## Sc$_{4}$GaSeS$_{2}$ in P2/m, No. 10
PBEsol results
remark: without LO-TO splitting
top optical phonon: 319 cm-1

## cubic hafnium(IV) oxide in Fm-3m, No. 225
HSE06 results
calculated band gap: 5.41 eV
measured: HfO2 (P21/c): band gap = 5.9 eV

## Au$_{2}$CuIn in Fm-3m, No. 225
PBEsol+D3 results
density of states within about 0.2 eV of the Fermi level: 0.267 states/eV per atom
mean Fermi velocity: 13.18 10⁵ m/s

## C10H8As3O6Ta in C2
LDA results
calculated smallest direct gap: 1.690 eV

## CoNi$_{7}$B$_{4}$ in Amm2, No. 38, [001] axis strained uniaxially by +2%
SevenNet-0 (machine-learned potential) results
volume: 8.9 Å³/atom

## Y2InAlN4 in C2/m
PET-OMat-S+D3(BJ) (machine-learned potential) results
volume: 12.4 Å³/atom

## Nb$_{4}$Co$_{3}$ in P6/mmm, No. 191
r2SCAN results
density: 9.027 g/cm³
mean distance to the nearest neighbour: 2.541 Å
lattice constant a: 4.890 Å
lattice constant c: 4.872 Å
mean distance from the Co site to its 12 nearest neighbours: 2.662 Å

## Ge$_{2}$S$_{3}$Se in Pm, No. 6, in the Hf$_{2}$S$_{3}$Se lattice
r²SCAN+D3(BJ) results
calculated smallest direct gap: 0.659 eV

## CdSnSe in R3m, No. 160
RPA@r²SCAN results
remark: doubtful: it includes the strain energy of another functional's geometry
energy of formation: 0.00 eV/atom

## Zr$_{4}$MoGa$_{3}$ in I4/mcm, No. 140, external pressure of 8 GPa
HSE12s results
calculated band gap: 0.00 eV

## Li$_{3}$NbS$_{3}$Se in R3m, No. 160
HSE06 results
density: 2.085 g/cm³
mean distance to the nearest neighbour: 2.367 Å
lattice constant a: 8.781 Å
lattice constant c: 10.33 Å
mean distance from the Li site to its 6 nearest neighbours: 2.727 Å

## LaZnGeI in R-3m, +1.2% biaxial strain in the (0001) plane
HSE06+D3 results
calculated smallest direct gap: 1.400 eV
energy relative to the unstrained cell: 2.516 meV/atom
mean in-plane stress, positive in tension: 1.173 GPa